First-principles data

In experiments on InS (Pnnm), the volume is 23.29 Å³/atom (diffraction). When InS (R3m, no. 160) is calculated with optB88-vdW, the average volume per atom is 27.1 Å3/atom.
When WMoN₂ (P3m1, no. 156) (under biaxial strain of +2% in the (0001) plane) is calculated with SevenNet-0 (machine-learned potential), the average volume per atom is 10.6 Å3/atom.
Experimentally, Ag3In (Pm-3m) has a volume of 17.79 Å³/atom (diffraction). We ran optB88-vdW on α′-Ag₃In and found that its average volume per atom is 19.0 Å3/atom.
When TiNb₅W₂C₄ (Pm, no. 6) (+1.6% [001] uniaxial strain) is calculated with AM05, the average volume per atom is 13.3 Å3/atom.
When CuS (P63/mmc) is measured, the volume is 17.01 Å³/atom (diffraction). When CuS (P4₂/mmc, no. 131) is calculated with DFT (LDA), the average volume per atom is 17.1 Å3/atom.
In the lab, Mo6SnS8 (R-3) shows a volume of 18.43 Å³/atom (diffraction). We ran SevenNet-0 (machine-learned potential) on Chevrel-phase Mo₆SnS₈ and found that its average volume per atom is 19.0 Å3/atom.
When RuMoN2 (R-3m) is calculated with PET-MAD-S 1.6 (machine-learned potential), the average volume per atom is 9.8 Å3/atom.
In the lab, unstrained SbNbO4 (Pna21) shows a volume of 13.47 Å³/atom (diffraction). We ran DFT (r2SCAN) on stibiocolumbite (SbNbO₄) (under biaxial strain of +0.5% in the (001) plane) and found that its average volume per atom is 13.7 Å3/atom.
When ZnCdTe₂ (P4̄m2, no. 115) is calculated with DFT (PBE), the average volume per atom is 33.0 Å3/atom.
We ran PBE+U on EuMn₂Zn₁₀ (Cmcm, no. 63) and found that its average volume per atom is 16.5 Å3/atom.
When Tl₂Ga₂SeTe₃ (Fmm2, no. 42) is calculated with DFT (PBEsol), the average volume per atom is 28.5 Å3/atom.
We ran DFT (PBEsol) on Zn₂SnO₄ (I4̄2d, no. 122) and found that its average volume per atom is 12.5 Å3/atom.
We ran PET-OMat-S (machine-learned potential) on RuRhCo₂ (P3m1, no. 156) (under biaxial strain of +0.75% in the (0001) plane) and found that its average volume per atom is 12.7 Å3/atom.
When Ba₂TiNbO₆ (P4/mmm, no. 123) is calculated with DFT (PBEsol), the average volume per atom is 13.2 Å3/atom.
We ran PET-OMAD-S (machine-learned potential) on Co₄NiSi₁₀ (R3̄m, no. 166) and found that its average volume per atom is 12.6 Å3/atom.
We ran PET-OMat-S (machine-learned potential) on MnFeNi₆ (P4/mmm, no. 123) (under biaxial strain of +1.5% in the (100) plane) and found that its average volume per atom is 11.3 Å3/atom.